DFT results

HSE06+D4 run on α-Si3N4, (11-20) biaxial strain, ε = +0.5% finished: calculated Eg = 6.12 eV; vs experimental value: unstrained Si3N4 (P31c): optical gap 5.6 eV (powder, diffuse reflectance edge)
LDA run on tetragonal Sn2PbSi5 [P-42m] finished: calculated Eg = 0.00 eV
HSE06@PBE run on tetragonal Cd2ZnS3 [I-4m2], (001) biaxial strain, ε = +1.5% finished: calculated Eg = 2.20 eV
PW91 run on hexagonal Ta2HfN3 [P-6] finished: calculated Eg = 0.00 eV
HSE06@PBE run on LiNaTa2O6 [P4/mmm] finished: calculated Eg = 4.07 eV
r2SCAN+rVV10 run on trigonal GeSi4C4Sn [P3m1], at 6 gigapascals finished: calculated Eg = 0.00 eV
GGA-PBE run on tetragonal Fe2CoPd [P4/mmm], (001) biaxial strain, ε = -1% finished: calculated Eg = 0.00 eV
TPSS run on orthorhombic AuZn2Ga2 [Ccc2], (010) biaxial strain, ε = -1.5% finished: calculated Eg = 0.00 eV